Calculated properties

formula & symmetry & case & experiment & theory & remark & result \\
\hline
ZnSnBr6 & R-3 & - & - & BLYP & - & direction-averaged hole mass mh (harmonic mean) 0.484 m_e; G_Hill 9.38 GPa; E_Hill 23.83 GPa; elastic stiffness coefficient c11 24.77 GPa; elastic stiffness coefficient c12 7.74 GPa \\
Bi2Si3O9 & P6_3/m & at a pressure of 2 GPa & - & DFT-HSE06 & - & computed bandgap energy 4.99 eV \\
ordered Hg0.375Zn0.625S0.75Te0.25 & P3m1 & - & - & mBEEF & doubtful: it includes the strain energy of another functional's geometry & E_form -0.48 eV atom⁻¹ \\
Th2NAsO & P2/m & - & - & HISS & doubtful: it includes the strain energy of another functional's geometry & total energy with respect to the P3m1-ordered phase 0.208 meV/atom \\
Pt2ZrTeSe5 & Cm & - & - & MACE-MPA-0 (machine-learned potential) & - & bulk elastic modulus 22 GPa \\
Cd2Sn2HgTe5 & P-1 & ordered, space group P-1, 56% unlike pairs & - & PET-OMAD-S (machine-learned potential) & - & V/N 28.3 Å3/atom \\
In2Al5GaTe4S4 & Cm & +2.4% biaxial strain in the (100) plane & - & HSE06+D3 & - & computed min. direct gap 0.914 eV; ΔE vs. the undeformed cell 8.891 meV/atom; avg. in-plane stress (+ = tension) 2.100 GPa \\
ordered GeS0.25Se0.75 & Pm & +2% [010] uniaxial strain & GeS0.25Se0.75 (alloy, Pnma): band gap 1.27 eV (nanostructure, diffuse reflectance) & mBJ & - & computed bandgap energy 1.39 eV \\